alpha-IrNa2O3 was studied in LDA, where its net spin moment equals 0.17 μB/atom. Within rev-vdW-DF2, Y5Sn3 (space group P63/mcm) is found to have a net spin moment of 0.00 μB/atom. Within HSEsol, CeN (space group Fm-3m) is found to have a net spin moment of 0.49 μB/atom. Within BLYP, BaV6O11 (space group P63/mmc) is found to have a net spin moment of 0.56 μB/atom. hcp Tb was studied in MS2 (remark: 4f moments left out), where its net spin moment equals 0.00 μB/atom. Experiment gives it a saturation moment per atom of 9.25 μB. Within RPBE, Ti2Na2Sb2O (space group No. 139) (remark: in its own antiferromagnetic order) is found to have a net spin moment of 0.00 μB/atom. Ta2Mn3O8 (space group No. 88) was studied in LDA (remark: in its own antiferromagnetic order), where its net spin moment equals 0.00 μB/atom. Co2B (space group No. 140) was studied in vdW-DF3-opt2, where its net spin moment equals 0.64 μB/atom. Measurements on it find a saturation moment per atom of 0.507 μB (printed per 3d atom). Within vdW-DF2, hcp Ho (space group P63/mmc) (remark: 4f moments left out) is found to have a net spin moment of 0.00 μB/atom. In experiments on Ho (P63/mmc), the saturation moment per atom is 10.34 μB (low-temperature saturation magnetization). Within optB88-vdW, chalcanthite (CuSO4·5H2O) is found to have a net spin moment of 0.05 μB/atom. YMnO3 (space group P63cm) was studied in PBEsol, where its net spin moment equals 0.27 μB/atom. Measurements on YMnO3 (hexagonal, P63cm) find a saturation moment per atom of 0.04 μB (in a saturating field, average per Mn over oxygen-deficient strained film on Al2O3 with coexisting ferromagnetic and antiferromagnetic regions, SQUID magnetometry). CrCl2 (space group No. 58) was studied in optB88-vdW (remark: in its own antiferromagnetic order), where its net spin moment equals 0.00 μB/atom. Within r2SCAN0, 9R-BaRuO3 (space group R-3m) is found to have a net spin moment of 0.13 μB/atom. Measurements on BaRuO3 (3C cubic perovskite, Pm-3m) find a saturation moment per atom of 0.16 μB. Within vdW-DF-cx, 2-MnP4 is found to have a net spin moment of 0.00 μB/atom. Within vdW-DF3-opt2, C40 VSi2 (space group P6422) is found to have a net spin moment of 0.00 μB/atom. Fe2MnGa (space group Fm-3m) was studied in r²SCAN (remark: in its own antiferromagnetic order), where its net spin moment equals 0.00 μB/atom. Within r²SCAN, PdMn (space group No. 221) (remark: in its own antiferromagnetic order) is found to have a net spin moment of 0.00 μB/atom. MnPb2O4 (space group No. 114) was studied in r2SCANh (remark: in its own antiferromagnetic order), where its net spin moment equals 0.00 μB/atom. CrS (space group No. 15) was studied in vdW-DF2 (remark: in its own antiferromagnetic order), where its net spin moment equals 0.00 μB/atom. Within HSE06+D3, Heusler Ni2HfAl (space group Fm-3m) is found to have a net spin moment of 0.15 μB/atom. ScNi2 (space group Fd-3m) was studied in PBEsol, where its net spin moment equals 0.00 μB/atom. Within optB88-vdW, RuO2 (space group No. 205) is found to have a net spin moment of 0.00 μB/atom. Within PBEsol, Ir3Ge7-type Mo3Sb7 is found to have a net spin moment of 0.00 μB/atom. SnMnCo2 (space group No. 225) was studied in optB86b-vdW, where its net spin moment equals 1.26 μB/atom. In the lab, it shows a saturation moment per atom of 1.258 μB (5 K, SQUID magnetometry). monoclinic Ni3Ta was studied in r2SCAN-L, where its net spin moment equals 0.00 μB/atom. CoBr2 (space group P-3m1) was studied in PBEsol (remark: in its own antiferromagnetic order), where its net spin moment equals 0.00 μB/atom. CeTl2P2S7 (space group No. 14) was studied in rev-vdW-DF2, where its net spin moment equals 0.08 μB/atom. Within PBEsol, rock-salt EuO is found to have a net spin moment of 3.44 μB/atom. In experiments on EuO (Fm-3m), the saturation moment per atom is 3.4 μB (rock-salt). Within optB86b-vdW, FeK2Ge3Se8 (space group No. 4) (remark: in its own antiferromagnetic order) is found to have a net spin moment of 0.00 μB/atom. CuMnO2 (space group C2/m) was studied in B3LYP (remark: in its own antiferromagnetic order), where its net spin moment equals 0.00 μB/atom. Within revTPSS, alpha-FeBiO3 (remark: in its own antiferromagnetic order) is found to have a net spin moment of 0.00 μB/atom. As measured, FeBiO3 (perovskite) has a saturation moment per atom of 0.01 μB (in a saturating field, 5 K, weak ferromagnetism of canted antiferromagnet, epitaxial film, SQUID magnetometry). CuBa2TeO6 (space group No. 12) was studied in r2SCAN+rVV10 (remark: in its own antiferromagnetic order), where its net spin moment equals 0.00 μB/atom.